Simulation summary

Within PBE+D3, MgGa2S4 (C2/c) is found to have a static dielectric constant of 10.2.

As measured, BaO (Fm-3m) has a static permittivity of 34 (dielectric measurement up to radio frequencies). Within HSE, rock-salt BaO is found to have a static dielectric constant of 67.1.

As measured, ZnAl2O4 (Fd-3m) has a static permittivity of 8.5 (ceramic, at 12.3 GHz). Within HSE, ZnAl2O4 spinel (Fd-3m) is found to have a static dielectric constant of 8.6.

Experimentally, BaGd2CuO5 (Pnma) has a static permittivity of 16 (ceramic, microwave frequency). BaGd2CuO5 (#62) was studied in PBE+D3, where its static dielectric constant equals 23.4.

Measurements on YAlO3 (Pnma) find a static permittivity of 16 (orthorhombic, at 1 MHz). YAlO3 (Pnma) was studied in HSEsol, where its static dielectric constant equals 15.8.

In the lab, LiCuVO4 (Imma) shows a static permittivity of 7.4 (single crystal, along a, 2 K, linear background of quasi-static polarisation loops). Within HSE06+D3, LiCuVO4 (#74) is found to have a static dielectric constant of 11.7.

In experiments on PbMoO4 (I41/a), the static permittivity is 40 (wulfenite, along c, mineral, radio to microwave frequency). wulfenite (PbMoO4) (I41/a) was studied in r²SCAN+D3 (remark: D3 may have made this false), where its static dielectric constant equals 25.2.

In experiments on BaSm2ZnO5 (Pnma), the static permittivity is 19.5 (ceramic, at microwave frequency). BaSm2ZnO5 (#62) was studied in r²SCAN, where its static dielectric constant equals 21.6.

Experimentally, Si (Fd-3m) has a static permittivity of 11.9 (diamond structure, 298 K). Within r²SCAN, diamond cubic Si (Fd-3m) is found to have a static dielectric constant of 11.7.

Measurements on AlP (F-43m) find a static permittivity of 9.8 (zincblende, 298 K). Within RPBE, zinc-blende AlP (#216) is found to have a static dielectric constant of 10.3.

Experimentally, Ca(In0.5Nb0.5)O3 (alloy, perovskite) has a static permittivity of 30 (ceramic, microwave frequency). double perovskite Ca2InNbO6 was studied in r²SCAN, where its static dielectric constant equals 26.8.

Measurements on CaO (Fm-3m) find a static permittivity of 11.8 (283 K, dielectric measurement at 2 MHz). rock-salt CaO (#225) was studied in r²SCAN+D4, where its static dielectric constant equals 13.8.